First-principles data

| Formula | Symmetry | Case | Functional | Result | lab value |
|---|---|---|---|---|---|
| zircon-type LuVO4 | I41/amd | - | DFT (PBEsol) | C33 317.6 GPa; C44 46.51 GPa; νH 0.334; longitudinal sound speed in the polycrystalline material 5.904 km/s; polycrystalline transverse sound velocity 2.946 km/s; θD from the mean sound velocity 421.9 K | - |
| MoGeSi | I4mm | - | DFT (PBEsol) | C33 433.1 GPa; C44 182.0 GPa; orientationally averaged unscreened plasma frequency 2.280 eV; ħω_p,ab 2.113 eV; c-axis Drude plasma frequency 2.582 eV; directionally averaged resistivity–mean free path product 55.31 10⁻¹⁶ Ω m² | - |
| ScInN₂ | P4̄m2 | +2% isotropic strain within the (001) plane | DFT (PBEsol) | C33 138.5 GPa; C44 63.36 GPa; E(ε) − E(0) 4.171 meV per atom; average in-plane stress (σxx + σyy)/2 (tensile > 0) 2.260 GPa; νH 0.352; longitudinal sound speed in the polycrystalline material 6.045 km/s | - |
| InAlN₂ | R3̄m | constrained to the ScAlN₂ lattice | DFT (PBEsol) | C33 554.6 GPa; C44 166.3 GPa; νH 0.254; longitudinal sound speed in the polycrystalline material 8.381 km/s; polycrystalline transverse sound velocity 4.813 km/s; θD from the mean sound velocity 744.8 K | - |
| Ge₂SiC | P4̄m2 | -3% isotropic strain within the (001) plane | DFT (PBEsol) | C33 232.4 GPa; C44 92.94 GPa; E(ε) − E(0) 20.30 meV per atom; average in-plane stress (σxx + σyy)/2 (tensile > 0) -6.797 GPa; νH 0.274; longitudinal sound speed in the polycrystalline material 6.728 km/s | - |
| ZrIrSi₃ | I4mm | - | DFT (PBEsol) | C33 287.3 GPa; C44 31.18 GPa; νH 0.397; longitudinal sound speed in the polycrystalline material 5.207 km/s; polycrystalline transverse sound velocity 2.153 km/s; θD from the mean sound velocity 288.7 K | - |
| ε-TiH₂ | I4/mmm | - | DFT-LDA | C33 177.7 GPa; C44 22.26 GPa; νH 0.419; longitudinal sound speed in the polycrystalline material 6.946 km/s; polycrystalline transverse sound velocity 2.589 km/s; θD from the mean sound velocity 461.8 K | - |
| Al₄P₃N | R3m | - | DFT (PBEsol) | C33 213.3 GPa; C44 40.72 GPa; νH 0.303; Vickers hardness (empirical model) 6.696 GPa; longitudinal sound speed in the polycrystalline material 7.905 km/s; polycrystalline transverse sound velocity 4.204 km/s | - |
| InPS₄ | I4̄ | - | DFT (PBEsol) | C33 32.84 GPa; C44 18.86 GPa; νH 0.250; longitudinal sound speed in the polycrystalline material 3.451 km/s; polycrystalline transverse sound velocity 1.993 km/s; θD from the mean sound velocity 228.9 K | C33 40.7 GPa (Brillouin scattering), C44 22.8 GPa (Brillouin scattering) |
| NaMgAs | P4/nmm | - | DFT (PBEsol) | C33 66.21 GPa; C44 16.00 GPa; νH 0.250; longitudinal sound speed in the polycrystalline material 4.626 km/s; polycrystalline transverse sound velocity 2.670 km/s; θD from the mean sound velocity 311.4 K | - |
| 2H-ZnS | - | +1.5% isotropic strain within the (0001) plane | DFT (PBEsol) | C33 140.5 GPa; C44 28.90 GPa; E(ε) − E(0) 3.307 meV per atom; average in-plane stress (σxx + σyy)/2 (tensile > 0) 2.279 GPa; νH 0.299; longitudinal sound speed in the polycrystalline material 5.331 km/s | unstrained ZnS (P63mc): C33 140.8 GPa, C44 28.6 GPa, Poisson's ratio 0.31 (single crystal); unstrained ZnS (β, F-43m): longitudinal speed of sound 5.51 km/s |
| Hf2TiC3 | P-3m1 | - | DFT (PBEsol) | C33 475.5 GPa; C44 195.9 GPa; orientationally averaged unscreened plasma frequency 3.585 eV; ħω_p,ab 3.525 eV; c-axis Drude plasma frequency 3.702 eV; directionally averaged resistivity–mean free path product 25.15 10⁻¹⁶ Ω m² | - |
| GaScN₂ | R3m | - | DFT (PBEsol) | C33 295.0 GPa; C44 31.25 GPa; νH 0.349; longitudinal sound speed in the polycrystalline material 7.058 km/s; polycrystalline transverse sound velocity 3.397 km/s; θD from the mean sound velocity 486.1 K | - |
| LuInO₃ | R3̄c | - | DFT (PBEsol) | C33 145.0 GPa; C44 54.42 GPa; νH 0.331; longitudinal sound speed in the polycrystalline material 5.026 km/s; polycrystalline transverse sound velocity 2.524 km/s; θD from the mean sound velocity 351.6 K | - |
| KZnP | P63/mmc | - | DFT (PBEsol) | C33 52.37 GPa; C44 17.88 GPa; νH 0.214; longitudinal sound speed in the polycrystalline material 5.048 km/s; polycrystalline transverse sound velocity 3.045 km/s; θD from the mean sound velocity 348.8 K | - |
| rhombohedral Al₄C₃ | - | under an applied pressure of 8 GPa | DFT (PBEsol) | C33 423.1 GPa; C44 109.3 GPa; νH 0.243; longitudinal sound speed in the polycrystalline material 10.73 km/s; polycrystalline transverse sound velocity 6.252 km/s; θD from the mean sound velocity 929.0 K | - |